First-principles data

Compound & Space group & Theory & Remark & Maximum zone-center phonon frequency (no LO-TO splitting) [cm⁻¹] & experiment \\
\hline
Ba2HfSe3S & Immm & r2SCAN+rVV10 & without LO-TO splitting & 344 & - \\
RbSb4F13 & I4/m & r2SCAN+rVV10 & has imaginary modes; without LO-TO splitting & 609 & - \\
MnZrF6 & R-3 & r2SCAN+U & without LO-TO splitting & 630 & - \\
Mg4MnTe4Se & I-4 & r2SCAN+rVV10 & without LO-TO splitting & 286 & - \\
Sr2ZnAsN & P21/m & r2SCAN & without LO-TO splitting & 600 & - \\
RbFeF3 & Cmmm & r2SCAN+U & without LO-TO splitting & 412 & - \\
L21 Ni2NbAl & - & r2SCAN & without LO-TO splitting & 307 & - \\
TaON & C2/m & r2SCAN & without LO-TO splitting & 966 & TaON (P21/c): highest zone-centre phonon = 835 cm⁻¹ (powder, Raman at ambient conditions) \\
BaSb2F12 & P-1 & r2SCAN+rVV10 & without LO-TO splitting & 710 & - \\
YB6 & Pm-3m & r2SCAN & without LO-TO splitting & 1346 & - \\
BaAg4Te3 & P4/mmm & r2SCAN+rVV10 & without LO-TO splitting & 141 & - \\
AgHgSBr & Pmma & r2SCAN+rVV10 & has imaginary modes; without LO-TO splitting & 336 & - \\
Sr2BiVO6 & Cmc21 & r2SCAN & without LO-TO splitting & 850 & - \\
Ag5OF5 & C2/m & r2SCAN & has imaginary modes; without LO-TO splitting & 373 & - \\
SrGe3Se4 & Pm & r2SCAN+rVV10 & without LO-TO splitting & 251 & - \\
C18H10Ca2CuO14 & P-1 & r2SCAN+rVV10 & without LO-TO splitting & 3746 & - \\
La4Ge3 & I-43d & r2SCAN & without LO-TO splitting & 159 & - \\
CuAlS2 & P-4m2 & r2SCAN & without LO-TO splitting & 457 & CuAlS2 (I-42d): highest zone-centre phonon = 446 cm⁻¹ (single crystal, 300 K, Raman scattering) \\
Cu2ZrTeSeS & C2/m & r2SCAN & without LO-TO splitting & 373 & - \\
Ba2SrY2Cu2PtO10 & C2/m & r2SCAN & without LO-TO splitting & 642 & - \\
Ag2HgGeTe2S2 & C2 & r2SCAN+rVV10 & without LO-TO splitting & 366 & - \\
Na2MgSiO4 & Pna21 & r2SCAN & without LO-TO splitting & 1000 & - \\
Sr2Bi2O5 & Ima2 & r2SCAN & has imaginary modes; without LO-TO splitting & 571 & - \\
Cs2MgH4 & Pnma & r2SCAN & without LO-TO splitting & 1349 & - \\